HSE06 gives tetragonal Ag2HgSiSe4 (I-42m, no. 121) a calculated smallest direct gap of 0.965 eV. MACE-MPA-0 (machine-learned potential) gives tetragonal Ba2FeF6 (I4/mmm, no. 139) (remark: doubtful: it relaxed to a cell whose proportions differ from the given one's by over 8%) a lowest optical phonon at the zone centre (negative if imaginary) of 41.03 cm⁻¹. rVV10 gives tetragonal CO2 (P4_2/mnm, no. 136) (started as P41212) (remark: doubtful: two programs disagree under rVV10) a volume of 14.0 Å³ per atom. Experimentally, CO2 (Pa-3) has a volume of 14.82 Å³/atom (150 K, diffraction). HSE06 predicts that monoclinic La2C2As4ClF (Pm, no. 6) has a formation energy of -0.68 eV per atom. RPA@r²SCAN gives orthorhombic V2Pt3 (Immm, no. 71) a formation energy of -0.60 eV per atom. WC predicts that trigonal PbMnWO6 (P312, no. 149) (on the lattice of BaMnWO6) has a net magnetic moment of 0.33 μB per atom. r2SCAN predicts that triclinic Fe6PdPt3Ni4 (P1, no. 1) has a lattice constant a of 4.581 Å, a lattice constant b of 6.809 Å, a lattice constant c of 6.950 Å, a density of 11.80 g/cm³ and a mean distance to the nearest neighbour of 2.545 Å. MS1 gives orthorhombic Cs2AgAuS2 (Ama2, no. 40) a calculated band gap of 0.16 eV. PBEsol predicts that tetragonal Nb6CoRh (P-4m2, no. 115) has a density of 9.209 g/cm³, a mean distance to the nearest neighbour of 2.595 Å, a lattice constant a of 5.062 Å, a lattice constant c of 10.13 Å and a mean distance from the Nb site to its first shell of neighbours of 2.890 Å. r2SCAN predicts that tetragonal Mn5Te4 (I4/m, no. 87) (spins alternating (001) planes) has a volume of 24.0 Å³ per atom. PET-OMat-S (machine-learned potential) predicts that MgHg2Zn2Te5 (C2221) has a volume of 33.4 Å³ per atom. HSE06+D3 gives gamma-InSe (R3m) (+2% uniaxial strain along [1-100]) a lattice constant a of 4.084 Å, a lattice constant c of 25.56 Å, a density of 5.298 g/cm³, a mean distance to the nearest neighbour of 2.643 Å, a shortest distance from Se to its first shell of neighbours of 2.643 Å and a longest distance from Se to its first shell of neighbours of 2.655 Å. Experimentally, unstrained InSe (rhombohedral, R3m) has a = 4.015 Å and a density of 5.59 g/cm³.